Calculated properties

At the RPBE level, PtCo7Ge7Si (space group Cm, monoclinic) (biaxially strained by -1% in the (010) plane) (remark: doubtful) shows a density of states within about 0.4 eV of the Fermi level of 0.573 states/eV per atom. According to PET-OMAD-S+D3(BJ) (machine-learned potential), Ga3P2As (space group Imm2, orthorhombic) (-2.4% strain applied along the [001] axis) has an energy relative to the unstrained cell of 2.729 meV/atom and a uniaxial stress, positive in tension of -1.761 GPa. According to DFT (PBEsol), TiHfO4 (space group Cmmm, orthorhombic) (biaxially strained by -1.6% in the (001) plane) has a volume of 11.2 Å³/atom. At the MACE-MPA-0 (machine-learned potential) level, Mg2PbZnTe4 (space group R3m, rhombohedral) shows a volume of 36.3 Å³/atom. According to HSE03, a sheet of InGaSSe (+2% uniaxial strain along a shortest lattice vector) has a theoretical smallest direct gap of 1.928 eV. Measurements on InAs (wurtzite, P63mc) find a band gap of 0.44 eV (nanostructure, 300 K, polarized photocurrent spectroscopy). According to mBJ, wurtzite InAs (space group P6_3mc, hexagonal) has a theoretical smallest direct gap of 0.382 eV. At the SevenNet-0 (machine-learned potential) level, HgBe3S4 (space group Cm) shows a bulk modulus of 67 GPa. When Ta (Im-3m) is measured, the volume is 18.06 Å³/atom (diffraction). At the DFT (PBEsol) level, bcc Ta shows a volume of 17.7 Å³/atom. At the CHGNet 0.3.0 (machine-learned potential) level, a 2D slab of V2MoReS8 (uniaxially strained in-plane by +4.5%, normal to a shortest lattice vector, remaining dimensions unchanged) shows an energy relative to the unstrained cell of 8.846 meV/atom and a uniaxial stress, positive in tension of 1.736 N/m. As measured, HfGa (Pbcm) has a volume of 18.35 Å³/atom (diffraction). According to MACE-MPA-0 (machine-learned potential), HfGa (space group P-6m2) has a volume of 19.6 Å³/atom. At the DFT (r2SCAN) level, HfN (space group P63/mmc) (remark: without LO-TO splitting) shows a highest zone-center phonon frequency of 658 cm-1. According to MACE-MPA-0 (machine-learned potential), Y2InGaO6 (space group R3, rhombohedral) has a shear modulus (Hill average) of 54.71 GPa, a Young's modulus (Hill average) of 146.1 GPa, an elastic constant C11 of 252.3 GPa, an elastic constant C12 of 136.8 GPa, an elastic constant C13 of 93.64 GPa and an elastic constant C33 of 201.3 GPa.